{"compound": "In2GaAs2Sb", "space_group": "P3m1", "system": "(11-20) surface, 4.3 Å film", "method": "PBE", "E_vac − E_VBM [eV]": 5.05}
{"compound": "zinc-blende GaN(110) surface", "space_group": "F-43m", "system": "8.0 Å thick", "method": "PBE0@PBE", "E_vac − E_VBM [eV]": 6.97, "observed": "GaN (P63mc): ionisation energy 7.5 eV (p-type; sum of electron affinity and band gap)"}
{"compound": "Cd1 Te1", "system": "film with its surfaces parallel to the (110) planes, about 9 Å thick, with sulfur in place of the outermost tellurium", "method": "PBE", "E_vac − E_VBM [eV]": 5.52}
{"compound": "Ge1 Li1 Tl1(10-10) surface", "space_group": "P6₃mc", "system": "15.6 Å thick", "method": "PBE", "mean density of states in a window of roughly ±0.2 eV centred on EF [states/eV per atom]": 0.202}
{"compound": "ordered Ga₀.₈Al₀.₂P₀.₄As₀.₆(100) surface", "space_group": "I-4m2", "system": "5.9 Å thick", "method": "LDA", "CBM depth below vacuum [eV]": 5.13}
{"compound": "WSSe", "space_group": "P-3m1", "system": "sheet, 3 layers", "method": "vdW-DF-cx", "remark": "doubtful", "CBM depth below vacuum [eV]": 4.39}
{"compound": "ordered Bi₂Se₀.₅S₂.₅", "space_group": "Pm", "method": "PBE+D3(BJ)", "a-axis lattice constant [angstrom]": 6.984, "unit-cell edge length b [angstrom]": 4.034, "c [angstrom]": 9.499, "calculated density [g/cc]": 6.878, "avg. NN distance rNN [angstrom]": 2.786, "interaxial angle β in the conventional cell [°]": 104.1}
{"compound": "TiMoN2", "space_group": "P-3m1", "system": "neutral Ti-on-Mo antisite, under +0.5% of biaxial strain in the (0001) plane, 36-atom cell", "method": "rev-vdW-DF2", "mean density of states in a window of roughly ±0.4 eV centred on EF [states/eV per atom]": 0.433}
{"compound": "Ga2 In1 N6 Sc3", "space_group": "R3", "method": "PBE", "me* [mₑ]": 0.20}
{"compound": "Cd1 Mg2 O3", "space_group": "P-3m1", "method": "PBE", "cell volume per atom [A^3/atom]": 10.9}
{"compound": "ordered Sn₀.₂₅Si₀.₂₅Ge₀.₅(11-20) surface", "space_group": "R3m", "system": "slab thickness 8.2 Å, H-passivated", "method": "PBE", "CBM depth below vacuum [eV]": 3.47}
{"compound": "ZnSiSe3", "space_group": "R3c", "method": "PBE", "ΔHf [eV/atom]": -0.25}
{"compound": "Sn3SiO8", "space_group": "Cmmm", "system": "N substituting for O (next to 1 Si and 2 Sn), 1 in 16", "method": "mBJ", "net spin magnetization integrated over the cell [μB]": 1, "largest atomic spin magnetic moment [μB]": 0.657}
{"compound": "ordered Al₀.₇₅In₀.₂₅Sb₀.₅As₀.₅", "space_group": "Cmm2", "method": "PBE", "calculated density [g/cc]": 4.343, "avg. NN distance rNN [angstrom]": 2.587, "a-axis lattice constant [angstrom]": 8.581, "unit-cell edge length b [angstrom]": 8.622, "c [angstrom]": 6.089, "average distance d_avg from Sb to the 4 nearest atoms [angstrom]": 2.702}
{"compound": "Hg1 Sn1 Ti2", "space_group": "Pmmm", "system": "Bi at the Sn position (BiSn), dopant: Bi, 12.5%", "method": "PBEsol", "a-axis lattice constant [angstrom]": 3.007, "unit-cell edge length b [angstrom]": 4.115, "c [angstrom]": 5.936, "average of the 12 shortest interatomic distances from the doping site [angstrom]": 3.002, "volumetric strain based on volume per atom [%]": 0.910}
{"compound": "B20 MnSi(001) surface", "system": "4.5 Å thick", "method": "LDA", "E_vac − EF [eV]": 4.42}
{"compound": "beta-InSe", "space_group": "P6₃/mmc", "system": "two-dimensional (2D) nanosheet, 2-layer", "method": "optB86b-vdW", "theoretical energy gap [eV]": 1.05, "observed": "bulk InSe (P63/mmc): band gap 1.34 eV (single crystal, 17 K, optical absorption edge)"}
{"compound": "ordered Ga₀.₅Al₀.₅N", "space_group": "P3m1", "method": "SevenNet-l3i5 (machine-learned potential)", "ΔHf [eV/atom]": -0.98}
{"compound": "H4MnO2BrCl", "space_group": "Cm", "method": "PBEsol", "remark": "not the ground state", "cell volume per atom [A^3/atom]": 13.6}
{"compound": "montroydite (HgO)", "space_group": "Pnma", "system": "F substituting for O, 1 in 16", "method": "SevenNet-l3i5+D3(BJ) (machine-learned potential)", "energy of substitution [eV]": -0.92}
{"compound": "rock-salt MgSe(110) surface", "system": "11.7 Å thick", "method": "PBE", "E_vac − E_VBM [eV]": 5.02}
{"compound": "ordered W₀.₇₅Mo₀.₂₅(010) surface", "space_group": "P2₁/m", "system": "8.9 Å thick", "method": "EAM (force field)", "surface energy γ [J m⁻²]": 2.46}
{"compound": "Au1 O2 Y1", "space_group": "P6₃/mmc", "system": "neutral Au vacancy (VAu), biaxially strained by -1.5% in the (0001) plane, cell of 32 atoms", "method": "PBE", "average outward movement of the atoms coordinating the defect site [angstrom]": 0.137, "largest host-atom relaxation distance [angstrom]": 0.137}
{"compound": "Cu1 Sc1 Te2", "space_group": "P3m1", "method": "PBE", "minimum optical phonon frequency ω_min at the Γ point (imaginary modes negative) [cm⁻¹]": 66.71}